Calculations on the (010) surface of LaO2 (Amm2) (3.7 Å film) with LDA (remark: doubtful: it includes the strain energy of another functional's geometry) yield a surface energy of 0.97 J/m².
Calculations on a neutral N vacancy (site 3 of 5) in Ga$_6$N$_5$Sb (No. 6) (24-atom host supercell) with PBEsol yield a density of states within about 0.4 eV of the Fermi level of 0.147 states/eV per atom.
With Tersoff (force field), we obtain for SiGe7 (Amm2) a highest zone-centre vibration of the computed cell of 451.9 cm⁻¹ and an energy of mixing from Si and Ge in the I4/mmm structure of 4.208 meV/atom.
Calculations on a Sr dopant on a Ba site in Sn$_2$BaGe$_2$ (No. 139) (1 in every 5 substituted) with r2SCAN+SOC yield a substitution energy of 0.56 eV.
Calculations on the (100) surface of RbNaO (P4/nmm) (4.0 Å film) with HSE06 yield a surface energy of 0.15 J/m².
Calculations on a Sn dopant on a Sb site (site 4 of 4) in Al$_2$Ga$_5$Sb$_7$ (No. 119) (with 7.14% tin) with BLYP (remark: doubtful) yield a net spin moment of the cell of 0.403 μB and a largest spin moment on one atom of 0.098 μB.
Calculations on Te substituting for As (site 4 of 4) in In3Ga3As4Sb2 (Pm) (1 in 8) with r2SCAN-L yield a calculated gap between filled and empty levels of 0.000 eV.
Calculations on a film with its surfaces parallel to the (010) planes of Cu$_2$Mg$_2$Ca (~9 Å thick, indexed on the ordered crystal's axes) with PBEsol yield a lattice constant a of 4.174 Å, a lattice constant b of 5.377 Å, a mean distance to the nearest neighbour of 2.648 Å and a height between the outermost atoms of 6.657 Å.
Calculations on Ru$_2$Co$_3$Rh$_3$ (No. 10) with PBEsol+DMFT yield a largest lasting moment of a d shell in the paramagnet of 0.742 μB, a largest instantaneous moment of a d shell of 1.673 μB and a mass enhancement of the quasiparticles of 1.790.
Calculations on a (1 0 0)-oriented Pt$_3$Co$_4$ surface (No. 139) (4.0-Å-thick slab) with r2SCAN yield a work function of 4.62 eV.
With r2SCAN+rVV10, we obtain for a neutral Sr vacancy in Sr2HgO2Br2 (C2/m) (28-atom cell) a net spin moment of the cell of 2 μB and a largest spin moment on one atom of 0.612 μB.
With r2SCAN, we obtain for a neutral Pd-on-Co antisite in Fe3CoPd4 (C2/m) (32-atom cell) a density of states within about 0.4 eV of the Fermi level of 0.596 states/eV per atom, a spin polarisation near the Fermi level of -58.09 %, a net spin moment of the cell of 50.4 μB and a largest spin moment on one atom of 3.375 μB.
With MS-PBEl, we obtain for BiGa$_4$Au$_3$Sr$_2$ (No. 21) a density of states within about 0.4 eV of the Fermi level of 0.368 states/eV per atom.
With PET-MAD-S 1.6+D3(BJ) (machine-learned potential), we obtain for a (1 1 0)-oriented Fr$_5$Br$_2$I$_3$ surface (No. 12) (10.1-Å-thick slab) a surface energy of 0.21 J/m².
With HISS, we obtain for a Ga dopant on a vanadium site (site 4 of 4) in VOF$_2$ (No. 1) (1 in every 12 substituted) (remark: doubtful: the cells may differ in a second way, such as a distortion that only some of them made, so their differences needn't come from the stated change) a calculated widest gap near the Fermi level of 2.457 eV and a calculated gap between filled and empty levels of 2.457 eV.
Calculations on a neutral P vacancy (site 2 of 3) in Sr2AgCu3P4 (P-4m2) (30-atom cell) with r2SCAN yield a mean outward shift of the defect site's first shell of neighbours of 0.107 Å and a largest shift of a host atom of 0.138 Å.
Calculations on a (1 0 0)-oriented SnV$_7$ surface (No. 139) (4.3-Å-thick slab) with r2SCAN+SOC yield a density of states within about 0.2 eV of the Fermi level of 1.050 states/eV per atom.
With r2SCAN, we obtain for a film with its surfaces parallel to the (110) planes of Cu$_2$PdPt (~8 Å thick, outermost Cu replaced by Ag) a work function of 4.84 eV.
Calculations on the (010) surface of Ag2Se (Pnma) (9.6 Å film) with PBEsol yield a surface energy of 0.24 J/m².
Calculations on V8Mo (I4/mmm) with PET-MAD-S 1.6 (machine-learned potential) (remark: without LO-TO splitting) yield a highest zone-center phonon frequency of 263 cm⁻¹.
With PBEsol, we obtain for Ru6Pt4CuNiAl4 (I4/mmm) a volume of 13.5 Å³ per atom.
With PBEsol+D3(BJ), we obtain for a (010) film of AgAlTe2 (about 9 Å thick ({110} on the underlying cubic axes)) an ionization potential of 4.82 eV.
Measurements on In3Np (Pm-3m) find an ordered moment of 1.5 μB (for Np, 4 K, Mössbauer spectroscopy). With PBEsol, we obtain for In$_3$Np (No. 221) a largest spin moment on one atom of 3.968 μB.
Calculations on Re substituting for Mg in MgSiO3 post-perovskite (Cmcm) (25% Re) with HSE06 (remark: doubtful: two programs disagree under PBEsol) yield a largest spin moment on one atom of 0.556 μB.
With r2SCAN, we obtain for a neutral N vacancy in ZnLi$_4$N$_2$ (No. 166) (28-atom host supercell) (remark: doubtful) a net spin moment of the cell of 0.156 μB and a largest spin moment on one atom of 0.012 μB.
Calculations on a neutral Cu vacancy (site 1 of 2) in Cu$_3$Pd$_2$ (No. 12) (30-atom host supercell) with SG4 yield a density of states within about 0.4 eV of the Fermi level of 0.495 states/eV per atom.
With HSE06, we obtain for a neutral Ni vacancy (next to 2 Au and 6 Sn) in Sn$_6$CuAu$_2$Ni$_3$ (No. 164) (36-atom host supercell) a density of states within about 0.4 eV of the Fermi level of 0.328 states/eV per atom.
With HSE06, we obtain for a (1 0 0)-oriented Zn$_2$Mg$_3$ surface (No. 71) (4.4-Å-thick slab) a work function of 3.61 eV.
Calculations on Pd$_3$CuSr$_4$ (No. 6) with PBEsol yield a mean distance from Cu to its 3 nearest neighbours of 2.462 Å and a mean distance from Pd to its 3 nearest neighbours of 2.570 Å.
With r2SCAN, we obtain for a neutral H interstitial defect in Ni$_4$SrSbAs$_2$ (No. 123) (32-atom supercell, referenced to the pure elements) a formation energy of 0.42 eV.
With MACE-MPA-0+D3(BJ) (machine-learned potential), we obtain for a Sc dopant on a Zr site in ZrGeSSe$_3$ (No. 36) (1 in every 6 substituted) a substitution energy of 0.06 eV.
With PBEsol, we obtain for a 2D sheet of Ge$_3$S$_2$Se$_4$ (remark: doubtful: the result may owe much to the strain of another method's geometry) a work function of 5.61 eV.